Calculations on the (001) face of FeCo2 (space group C2/m, no. 12) (4.0 Å thick layer) with HISS yield a calculated band gap of 0.00 eV.

Calculations on VAl2Cl8 (space group C2/c, no. 15) with r2SCAN+D3(BJ) yield a lattice constant a of 16.90 Å, a lattice constant b of 7.556 Å and a lattice constant c of 11.61 Å.

With r²SCAN, we obtain for Mo substituting for Ti in Zn2TiO4 (space group P4322) (1 in 4) (remark: doubtful: two programs disagree under PBEsol) a largest spin moment on one atom of 1.620 μB.

With TASK, we obtain for PtAuCuIn (space group I-4m2) a density of states within about 0.2 eV of the Fermi level of 0.300 states/eV per atom and a mean Fermi velocity of 9.844 10⁵ m/s.

With GGA-PBEsol, we obtain for the (110) face of half-Heusler NiMnSb (space group F-43m, no. 216) (6.2 Å thick layer) a work function of 4.52 eV.

Calculations on Ga_Au (site 1 of 2) in YAu3 (space group Pmmn, no. 59) (substitution level 1/24) with vdW-DF2 (remark: doubtful: it includes the strain energy of another functional's geometry) yield a substitution energy of 0.54 eV.

With GGA-PBEsol, we obtain for Vac_Au× in Ca3Pd2Au (space group Cmmm, no. 65) (pure-element reservoirs, 24-atom supercell) a formation energy of 1.37 eV.

Calculations on Mn_W in h-WO3 (space group P6/mmm, no. 191) (substitution level 1/6) with r2SCAN+rVV10 (remark: doubtful) yield a substitution energy of 6.03 eV.

With MS-PBEl, we obtain for Ta substituting for Ti in Ti2Rh (space group I4/mmm) (1 in 18) a density of states within about 0.4 eV of the Fermi level of 0.556 states/eV per atom.

With HSE12s, we obtain for the (010) face of CsNa2F3 (space group Immm, no. 71) (4.6 Å thick layer) an electron affinity of 0.86 eV.

Calculations on CaCuIn2 (space group Cmcm, no. 63) with GGA-PBEsol yield a volume of 21.5 Å³/atom. Experiment gives CaCuIn2 (Cmcm) a volume of 22.09 Å³/atom (diffraction).

With M11, we obtain for Sr2YAsO6 (space group R-3, no. 148) a calculated widest gap near the Fermi level of 11.60 eV and a calculated gap between filled and empty levels of 11.60 eV.

With HSE, we obtain for Pb_Si in CaIrAl4Si2 (space group P4/mmm, no. 123) (substitution level 1/8) a substitution energy of 1.18 eV.

With LDA, we obtain for O_N (next to 1 Al and 3 Ga) in InGa3Al2N6 (space group P31m, no. 157) (substitution level 1/18) (remark: doubtful: it includes the strain energy of another functional's geometry) a substitution energy of -0.96 eV.

With LDA, we obtain for Ti_Mo× (site 3 of 3) in TiMo3Se8 (space group Pmm2, no. 25) (simulation box of 48 atoms) a density of states within about 0.4 eV of the Fermi level of 0.510 states/eV per atom.

With r2SCAN+rVV10, we obtain for the (010) face of Cs6AlSb3 (space group P21/m, no. 11) (12.9 Å thick layer) (remark: doubtful: it includes the strain energy of another functional's geometry) a surface energy of 0.34 J/m2.